When Sr$_{2}$HfSnO$_{6}$ (space group No. 225) is calculated with WC, the calculated smallest direct gap is 3.960 eV.
When CsCl-type LaAg (space group No. 221) is calculated with DFT (PBEsol) (remark: without LO-TO splitting), the highest zone-center phonon frequency is 103 cm-1.
When SrCaTi$_{2}$O$_{6}$ (space group No. 225) (keeping the SrPbTi$_{2}$O$_{6}$ lattice) is calculated with DFT (PBE), the mean distance to the nearest neighbour is 2.142 Å and the mean distance from the Ca site to its 12 nearest neighbours is 2.797 Å.
When ordered SrGa$_{1.5}$Al$_{2.5}$ (space group No. 3) (at 4 GPa) is calculated with DFT (r2SCAN), the calculated band gap is 0.0 eV.
When AuCuSn2 (space group P-3m1) (+3% biaxial strain in the (0001) plane) is calculated with PET-OMat-S (machine-learned potential), the volume is 22 Å³/atom.
We ran DFT (LDA) on AlBN$_{2}$ (space group No. 160) (biaxial ε$_{∥}$ = -1%, (0001) plane) and found that its calculated smallest direct gap is 3.821 eV.
When Ga$_{2}$AlSb$_{3}$ (space group No. 6) (under uniaxial strain of -1% in the [001] direction) is calculated with DFT (PBEsol), the volume is 29 Å³/atom.
We ran DFT (PBE) on Ba$_{2}$TiRuO$_{6}$ (space group No. 123) (biaxial ε$_{∥}$ = +1.5%, (100) plane) and found that its volume is 13 Å³/atom.
We ran WC on CdI2-type PdTe$_{2}$ (keeping the NiTe$_{2}$ lattice) and found that its density of states within about 0.2 eV of the Fermi level is 0.483 states/eV per atom.
When Nb$_{3}$IrNi$_{2}$ (space group No. 51) is calculated with DFT (PBE), the net magnetic moment is 0.0 μB/atom.
When NbNi$_{9}$Al$_{2}$ (space group No. 123) (under uniaxial strain of +0.75% in the [100] direction) is calculated with optB88-vdW, the energy relative to the unstrained cell is 0.336 meV/atom and the uniaxial stress, positive in tension is 1.201 GPa.
We ran DFT (PBE) on LiLa$_{2}$RuO$_{6}$ (space group No. 14) (remark: not the ground state) and found that its lattice constant a is 5.557 Å, its lattice constant b is 5.777 Å, its lattice constant c is 9.615 Å, its density is 6.340 g/cm³, its mean distance to the nearest neighbour is 2.071 Å and its β of the conventional cell is 125.2 °. Experimentally, LiLa2RuO6 (P21/c) has a = 5.553, b = 5.601 Å (295 K, powder X-ray diffraction, on the paper's own axes).
We ran MS2 on high-temperature hexagonal CsCuCl$_{3}$ (space group No. 194) and found that its density of states within about 0.2 eV of the Fermi level is 0.675 states/eV per atom, its spin polarisation near the Fermi level is -100 % and its largest spin moment on one atom is 0.615 μB. Measurements on CsCuCl3 (phase not stated) find an ordered moment of 0.58 μB (for Cu, 4.2 K, neutron diffraction).
We ran MACE-MPA-0 (machine-learned potential) on Ag$_{12}$Sn$_{3}$Sb (space group No. 25) (under uniaxial strain of -1.5% in the [100] direction) and found that its energy relative to the unstrained cell is 0.700 meV/atom and its uniaxial stress, positive in tension is -0.768 GPa.
We ran DFT (r2SCAN) on ordered Ta$_{0.5}$Nb$_{0.5}$O$_{2}$ (space group No. 65) (at 5 GPa) and found that its lattice constant a is 6.952 Å, its lattice constant b is 6.961 Å, its lattice constant c is 2.871 Å, its density is 8.076 g/cm³, its mean distance to the nearest neighbour is 1.997 Å and its shortest distance from Nb to its first shell of neighbours is 2.012 Å.
We ran PET-OMat-S (machine-learned potential) on CuPt-type In$_{0.5}$Ga$_{0.5}$As (at 1 GPa) and found that its volume is 26 Å³/atom.
When FeCo6 (space group Cmcm) is calculated with SevenNet-l3i5 (machine-learned potential) (remark: without LO-TO splitting), the highest zone-center phonon frequency is 374 cm-1.
When ZrSiO$_{4}$ (space group No. 149) is calculated with DFT (PBE) (remark: doubtful), the calculated smallest direct gap is 4.871 eV.
We ran rev-vdW-DF2 on YGe$_{2}$SbTe$_{5}$ (space group No. 156) (at 4 GPa) and found that its lattice constant a is 4.161 Å, its lattice constant c is 16.79 Å, its density is 6.553 g/cm³, its mean distance to the nearest neighbour is 2.923 Å, its shortest distance from Te to its first shell of neighbours is 2.860 Å and its longest distance from Te to its first shell of neighbours is 3.190 Å.
When TiSiC$_{2}$ (space group No. 160) (under uniaxial strain of +1.6% in the [0001] direction) is calculated with DFT (PBEsol), the lattice constant a is 3.158 Å, the lattice constant c is 16.24 Å, the density is 3.550 g/cm³, the mean distance to the nearest neighbour is 1.937 Å, the shortest distance from C to its first shell of neighbours is 1.917 Å and the longest distance from C to its first shell of neighbours is 2.095 Å.
We ran DFT (PBEsol) on orthorhombic BaTiO$_{3}$ and found that its volume is 13 Å³/atom. In experiments on it, the volume is 12.87 Å³/atom (diffraction).
When ScInGa$_{2}$S$_{6}$ (space group No. 164) is calculated with DFT (PBE), the hole mass (harmonic mean over directions) is 0.391 m_e.
We ran LAK on WHf$_{3}$Se$_{2}$Te$_{6}$ (space group No. 156) and found that its calculated band gap is 0.0 eV.
When MgPd$_{6}$Au (space group No. 123) is calculated with DFT (r2SCAN), the density of states within about 0.2 eV of the Fermi level is 0.972 states/eV per atom.